Computed values

With r2SCAN+rVV10, we obtain for monoclinic ordered Sn0.5Ge0.5Se2 in C2/m, No. 12 (same cell size and shape as SnPtSe4) an average nearest-neighbor distance of 2.605 Å and an avg. NN distance at the Ge site (6 neighbors) of 2.593 Å. Calculations on SnB2TiO6 in R-3 with OFR2 (remark: doubtful: it includes the strain energy of another functional's geometry) yield an enthalpy of formation of -2.36 eV/atom. With PET-MAD-S 1.6+D3(BJ) (machine-learned potential), we obtain for orthorhombic ordered Ba0.5Sr0.5AlF5 in Imm2, No. 44 a lowest zone-center optical phonon frequency (negative if imaginary) of -121.0 cm^-1. Calculations on Pb3STe2 in Immm with GLLB-SC (remark: doubtful) yield an effective mass of electrons of 0.18 m_e. When RbMnTe2 (I-4m2) is measured, a = 4.539, c = 15.055 Å (single crystal, single-crystal X-ray diffraction). Calculations on tetragonal RbMnTe2 (rubidium manganese telluride) in I-4m2, No. 119 with PBEsol (remark: doubtful) yield a c lattice constant of 14.10 Å. With PBEsol, we obtain for tetragonal RePd5Si (rhenium palladium silicide) in P4/mmm, No. 123 a near-Fermi-level density of states (DOS, window half-width ≈ 0.2 eV) of 0.976 states/eV per atom, a degree of spin polarisation around EF of 21.61 % and a maximum local spin moment of 1.257 Bohr magnetons. Calculations on orthorhombic BrO2U in Cmcm, No. 63 with LDA+U+SOC yield a computed band gap of 1.49 eV. With PBEsol, we obtain for monoclinic Hg4PbSe2Te3 in C2/m, No. 12 a ρ of 9.722 g/cm^3, an average nearest-neighbor distance of 2.927 Å, a lattice parameter along the a axis of 13.93 Å, a cell length b of 4.189 Å, a c lattice constant of 10.34 Å and a β angle of the conventional unit cell of 118.6 °. Calculations on tetragonal ordered ReAl0.5Ga0.5Si in I-4m2, No. 119 with HSEsol (remark: doubtful: it includes the strain energy of another functional's geometry) yield an energy relative to the P4mm ordering of 3.800 meV/atom. Calculations on orthorhombic NbO8SbSc2 in Cmmm, No. 65 (same cell size and shape as Sc2BiSbO8) with DD-r2SCANH yield a computed band gap of 3.37 eV. Calculations on orthorhombic C3Ge4Si in Pmm2, No. 25 with HSE06 yield a computed direct band gap of 1.212 eV. As measured, Cr2Te3 (P-31c) has a volume of 24.27 Å³/atom (diffraction). Calculations on Cr2Te3 in R-3 with PBEsol yield a mean atomic volume of 23.7 Å³/atom.